Simulation summary

We ran GGA-PBE on Mg$_2$PCl (space group #115) and found that its energy of formation is -0.6 eV per atom.
As measured, unstrained MgS (Fm-3m) has a volume of 17.61 Å³/atom (diffraction). When rock salt MgS (-1% uniaxial strain along [001]) is calculated with RPBE, the volume is 18 Å³ per atom.